- LiGa2TaO6 in R3, rhombohedral: r²SCAN formation energy -2.46 eV atom⁻¹
- YOs2SiC in Cmcm, orthorhombic: r²SCAN formation energy -0.59 eV atom⁻¹
- schiavinatoite (NbBO4): r²SCAN+rVV10 formation energy -2.86 eV atom⁻¹
- copper aluminium ditelluride in P-4m2, tetragonal: HSE06+D3 formation energy -0.40 eV atom⁻¹
- CaZnF4 in I41/a: r²SCAN formation energy -3.41 eV atom⁻¹
- scheelite-type calcium wolframate: r²SCAN formation energy -2.88 eV atom⁻¹; vs measured: formation enthalpy -1641 kJ/mol (tetragonal)
- SrTa4W3As2 in P4/mmm, tetragonal: r²SCAN formation energy -0.34 eV atom⁻¹
- BaTh2N3 in P-3m1, trigonal: r²SCAN formation energy -1.54 eV atom⁻¹
- PdGa in P213: r²SCAN formation energy -0.65 eV atom⁻¹; vs measured: formation enthalpy -0.742 eV per atom (give or take 0.024, by high-temperature direct synthesis calorimetry)
- calcite lutetium orthoborate in R-3c, rhombohedral: r²SCAN+rVV10 formation energy -3.37 eV atom⁻¹
- KNaO in Pnma: r²SCAN formation energy -1.25 eV atom⁻¹
- BaAu2SnS4 in I222, orthorhombic: r²SCAN+rVV10 formation energy -0.87 eV atom⁻¹